- BiO₂ (bismuth tetroxide) (space group C2/c): DFT-HSE06 computed band gap E_g 2.35 eV [experimental value: optical gap = 2.0 eV (at an unstated temperature)]
- Ba3Y2NpO9 (space group Immm): r2SCAN+U computed band gap E_g 2.32 eV
- C14H13NO6Zn (space group P-1): DFT-HSE06 computed band gap E_g 4.00 eV
- Ba₂Pd₄PtSn₃ (space group P4̄m2): DFT-r2SCAN computed band gap E_g 0.00 eV